Simulation summary

Formula	Space group	Functional	Cell volume per atom [Å^3/atom]	experiment
ScCuSn	F-43m, cubic	PBEsol	19.4	-
CuAl	P3m1, trigonal	EAM (force field)	14.4	CuAl (C2/m): volume 14.03 Å³/atom (diffraction)